Calculated properties

ordered W₀.₂₅Mo₀.₇₅Te₂ [No. 25] | GGA-PBE (remark: doubtful: it includes the strain energy of another functional's geometry) | ΔE_f -0.19 eV per atom
Zr2GeSiO8 [P3] | GGA-PBEsol | hole effective mass m_h* harmonically averaged over directions 2.198 m0
rock-salt indium monoarsenide | optB88-vdW | average volume per atom 23.9 Å³/atom [experiment: InAs (F-43m): volume = 27.79 Å³/atom (diffraction)]
Ir-Rh-Co compound IrRh₂Co₃ [No. 8] | PET-OMat-S (machine-learned potential) | B_0 161 GPa
LiScF₄ (lithium scandium tetrafluoride) [No. 166], at p = 1.5 GPa | PET-MAD-S 1.6 (machine-learned potential) | average volume per atom 10.7 Å³/atom
V2WNb2C5 [R-3m] | DFT-LDA | DOS near E_F (about ±0.2 eV) 0.517 states/eV per atom
CoPt [Pm-3m] | r2SCAN meta-GGA | net magnetization 1.21 μB per atom [experiment: CoPt (L1_0, P4/mmm): saturation moment per atom = 0.95 μB (sample only partially ordered, neutron diffraction)]
InAlN2 [P3m1], at 6 GPa | GW (G0W0@LDA) | computed direct gap E_g,dir 1.968 eV [experiment: Al0.5In0.5N (alloy, wurtzite, P63mc): optical gap = 2.56 eV (film, sputtered on sapphire, degenerate n-type 10^20-10^21 cm-3, Burstein-Moss shifted)]
ordered W₀.₂₅Mo₀.₇₅S₂ [No. 25] | GGA-PBE (remark: doubtful) | m_e* 0.73 m0
In5Cl9 [R-3c], at 1.5 GPa | GGA-PBEsol | a-axis length 11.99 Å | c 16.77 Å | mass density 4.260 g cm⁻³ | mean nearest-neighbour (NN) spacing 2.643 Å | minimum first-shell distance around In 2.417 Å | longest In–neighbour distance in the first coordination sphere 3.348 Å [experiment: In5Cl9 (R-3c) at ambient pressure: a = 12.343, c = 17.831 Å (diffraction)]
Bi₂Ga₂Al₂S₉ (bismuth gallium aluminum sulfide) [No. 55] | GGA-PBEsol | m_e* 0.20 m0
CaCoSi₂O₆ [No. 15], under uniaxial strain of -2% in the [010] direction | GGA-PBEsol | computed band-gap energy 0.00 eV
W3Ag [P2/m] | EAM (force field) | B_0 249 GPa
ordered PdGe₀.₂₅Si₀.₇₅ [No. 6], -3% isotropic strain within the (010) plane | r2SCAN meta-GGA | longest Pd–neighbour distance in the first coordination sphere 2.946 Å | ε_⊥ (normal to the (010) plane) 4.036 %
Mg-Ti compound MgTi [No. 166] | GGA-PBEsol | lowest zone-center optical phonon frequency (negative if imaginary) 122.8 1/cm
Ga3AlO6 [Cm], -1.5% uniaxial strain along [001] | GGA-PBEsol | computed direct gap E_g,dir 2.309 eV [experiment: Al0.5Ga1.5O3 (alloy, monoclinic beta, C2/m): band gap = 5.15 eV (film, XPS energy loss onset)]
SnZr₂WSe₈ (tin zirconium tungsten selenide) [No. 156], fixed SnZr₂WS₈ cell | rev-vdW-DF2 | mean nearest-neighbour (NN) spacing 2.629 Å | average of the 3 shortest interatomic distances from the Se site 2.630 Å
TiS₃ (titanium trisulphide) [No. 11] | GW (G0W0@PBE) (remark: doubtful: the step to a band edge, which was taken from another method's bands, may not hold here) | computed band-gap energy 0.89 eV [experiment: optical gap = 1.0 eV (rounded literature value)]
Zr₂SnMoS₈ (zirconium tin molybdenum sulfide) [No. 10] | SCAN (remark: doubtful: it includes the strain energy of another functional's geometry) | ΔE_f -1.11 eV per atom
YSi₂TaO₈ [No. 82] | RPBE | hole effective mass m_h* harmonically averaged over directions 1.647 m0
Ta2NbC3 [Immm] | SevenNet-0 (machine-learned potential) (remark: without LO-TO splitting) | maximum zone-center phonon frequency (no LO-TO splitting) 533 1/cm
Sc2GaAl3N6 [Cm] | GGA-PBEsol | mass density 3.840 g cm⁻³ | mean nearest-neighbour (NN) spacing 1.929 Å | a-axis length 11.52 Å | lattice parameter b 3.254 Å | c 7.638 Å | conventional unit cell angle β 101.3 deg
ordered Mg₂Si₀.₅Ge₀.₅ [No. 123], under uniaxial strain of +1.5% in the [100] direction | GGA-PBE (remark: without LO-TO splitting) | maximum zone-center phonon frequency (no LO-TO splitting) 326 1/cm
ordered Cd₀.₅Zn₀.₅Se [No. 156], under biaxial strain of +1% in the (0001) plane, other dimensions fixed | GGA-PBE | energy relative to the unstrained structure 1.604 meV atom⁻¹ | average in-plane normal stress (+ tensile, − compressive) 1.072 GPa
HfTaMoSi₆ (hafnium tantalum molybdenum silicide) [No. 3] | PBE+rVV10L (remark: doubtful: it includes the strain energy of another functional's geometry) | ΔE_f -0.50 eV per atom
BaCaTiSnO6 [I-4] | r²SCAN+rVV10 (remark: doubtful: it includes the strain energy of another functional's geometry) | ΔE_f -3.02 eV per atom
ordered Sn₀.₅Ge₀.₅O₂ [No. 14], +2% isotropic strain within the (001) plane | MACE-MPA-0 (machine-learned potential) | energy relative to the unstrained structure 8.124 meV atom⁻¹ | average in-plane normal stress (+ tensile, − compressive) 5.614 GPa
Sr (strontium) [No. 225] | GGA-PBEsol | average volume per atom 52.0 Å³/atom [experiment: volume = 56.32 Å³/atom (diffraction)]
CdPSe₃, 2D sheet, under an in-plane biaxial strain of +2% | PET-MAD-S 1.6+D3(BJ) (machine-learned potential) (remark: doubtful; without LO-TO splitting) | maximum zone-center phonon frequency (no LO-TO splitting) 458 1/cm
PtCo₃Ge₂Si₂ [No. 6], [001] axis strained by +2%, remaining dimensions unchanged | TPSS | DOS near E_F (about ±0.2 eV) 0.370 states/eV per atom
cristobalite-type boron orthophosphate [No. 82] | PBE+D3(BJ) | m_e* 0.58 m0
CuCrO₂ (copper(I) chromite) [No. 12], under biaxial strain of +1% in the (001) plane, other dimensions fixed | GGA-PBEsol | highest spin moment of any atom 2.689 Bohr magnetons | energy relative to the unstrained structure 1.545 meV atom⁻¹ | average in-plane normal stress (+ tensile, − compressive) 2.793 GPa [experiment: unstrained CuCrO2 (R-3m): ordered moment = 2.8 μB (single crystal, for Cr, 5 K, neutron diffraction)]